[PBEsol] AuLiH2S2 [Pm, No. 6]: conduction-band effective mass = 0.24 m_0
[PBEsol] Na4KI5 [R-3m]: formation energy per atom = -1.45 eV per atom
[PBEsol] indium sulfide In3S4 [Fd-3m, No. 227], under biaxial strain of -1% in the (001) plane: density of electronic states g(E) within roughly 0.4 eV on either side of the Fermi level = 0.326 states/eV per atom, average in-plane stress (tensile positive) = -0.479 GPa
[GAM] Tl2GeClBr3 [Immm, No. 71]: conduction-band effective mass = 0.23 m_0
[PBEsol] TaNb2Mo3 intermetallic [P2/m, No. 10], -1.5% (001) biaxial strain, out-of-plane dimension fixed: density of electronic states g(E) within roughly 0.2 eV on either side of the Fermi level = 0.599 states/eV per atom, strain energy Es = 13.35 meV per atom, average in-plane stress (tensile positive) = -8.423 GPa
[HSE06] Ni3In intermetallic [Pm-3m, No. 221], shear strain of +1.5% between the [001] and [110] directions: net spin moment = 0.35 Bohr magnetons per atom
[PBEsol] GdTe2 [P4/nmm], -1% uniaxial strain along [001]: spin polarization near the Fermi level = -65.64 %, maximum local spin moment = 6.732 μ_B, strain energy Es = 0.898 meV per atom, σ_uniaxial (tensile > 0) = -1.020 GPa
[WC] titanium telluride TiTe [P-6m2, No. 187]: theoretical VBM–CBM gap = 0.00 eV
[GW (G0W0 from r2SCAN)] coesite (SiO2), under biaxial strain of +2% in the (100) plane: theoretical min. direct gap = 8.877 eV, median photon energy of the optical transitions = 16.97 eV; vs measured: unstrained SiO2 (P42/mnm): optical gap 8.75 eV (single crystal, 290 K, optical absorption threshold)
[PET-OMAD-S+D3(BJ) (machine-learned potential)] CsHBr2 [I4/mcm, No. 140]: volume per atom = 31.2 A^3/atom
[MS0] rubidium sodium silver oxide RbNa2AgO2 [I4/mmm, No. 139] (remark: doubtful): direction-averaged hole mass mh (harmonic mean) = 1.992 m_0
[PBEsol] Ti2Mn2CSi2 [I4/mmm, No. 139]: C13 = 77.52 GPa, C33 = 399.3 GPa, C44 = 65.76 GPa, maximum local spin moment = 0.754 μ_B, isotropic Poisson ratio (VRH) = 0.272, longitudinal wave speed cL in a polycrystal = 8.021 km s⁻¹
[r²SCAN] strontium carbide Sr3C [Cmme, No. 67], at 1 gigapascals: density of electronic states g(E) within roughly 0.2 eV on either side of the Fermi level = 0.984 states/eV per atom
[r²SCAN] Ag2SiS3 [P21/c, No. 14], under uniaxial strain of +2% in the [010] direction: direction-averaged hole mass mh (harmonic mean) = 1.880 m_0, strain energy Es = 0.977 meV per atom, σ_uniaxial (tensile > 0) = 0.744 GPa
[LDA] Co7Au2 [P-31m]: density of electronic states g(E) within roughly 0.2 eV on either side of the Fermi level = 0.973 states/eV per atom, spin polarization near the Fermi level = -67.44 %, maximum local spin moment = 1.643 μ_B
[PBEsol] Cr5Cu intermetallic [P4/mmm, No. 123]: theoretical VBM–CBM gap = 0.00 eV